Simulation summary

When Ba2FeTaO6 in Fm-3m is calculated with r2SCAN+rVV10 (remark: not the ground state), the volume per atom is 13.2 Å^3/atom.

We ran HSE12s on cubic Ti-Ni-Cu-Al compound TiNiCuAl in No. 216 ((001)-plane biaxial strain: -0.5%) and found that its volume per atom is 12.9 Å^3/atom.

We ran PET-OMat-S (machine-learned potential) on rhombohedral actinium potassium selenide (AcKSe$_2$) in No. 166 and found that its volume per atom is 35.2 Å^3/atom.

When GeO2 in Fddd is calculated with rigid-ion Morse (force field), the volume per atom is 10.2 Å^3/atom. In experiments on GeO2 (P42/mnm), the volume is 9.26 Å³/atom (diffraction).

When trigonal Zr$_2$S$_2$SeTe in No. 156 is calculated with DFT (LDA), the volume per atom is 23.5 Å^3/atom.

We ran MACE-MPA-0 (machine-learned potential) on rhombohedral cesium metaniobate in No. 160 and found that its volume per atom is 16.0 Å^3/atom. In experiments on CsNbO3 (P21/c), the volume is 18.67 Å³/atom (diffraction).

We ran GAM on MgSnP2 in I-42d and found that its volume per atom is 25.2 Å^3/atom.

When tetragonal Rh-Au-Zn compound RhAu$_2$Zn$_3$ in No. 123 is calculated with DFT-r2SCAN, the volume per atom is 14.8 Å^3/atom.

When La2In3Sn in Cm is calculated with r2SCAN+SOC, the volume per atom is 28.5 Å^3/atom.

When tetragonal LuGeTe in No. 129 is calculated with PET-MAD-S 1.6 (machine-learned potential), the volume per atom is 23.9 Å^3/atom.

We ran PET-OMAD-S+D3(BJ) (machine-learned potential) on rhombohedral Sb$_2$Se$_2$Te in No. 166 (pressurized to 3 GPa) and found that its volume per atom is 25.0 Å^3/atom. Experiment gives Sb2Se2Te (R3m) at ambient pressure a volume of 28.79 Å³/atom (diffraction).

We ran vdW-DF3-opt2 on tetragonal Ta-Mo-Ga compound TaMoGa in No. 107 and found that its volume per atom is 16.1 Å^3/atom.

When AuBiOTe in Cmme (at 1.5 GPa) is calculated with PBEsol+D3(BJ), the volume per atom is 20.1 Å^3/atom.

We ran MACE-MPA-0 (machine-learned potential) on cubic Ga$_2$Ge$_2$O$_7$ in No. 227 and found that its volume per atom is 9.9 Å^3/atom.

When orthorhombic strontium yttrium silver selenide (SrYAgSe$_3$) in No. 63 is calculated with r2SCAN+D3(BJ)-ATM, the volume per atom is 25.3 Å^3/atom.

When cubic V-Ru-Pd compound V$_6$RuPd in No. 200 is calculated with BEEF-vdW, the volume per atom is 13.8 Å^3/atom.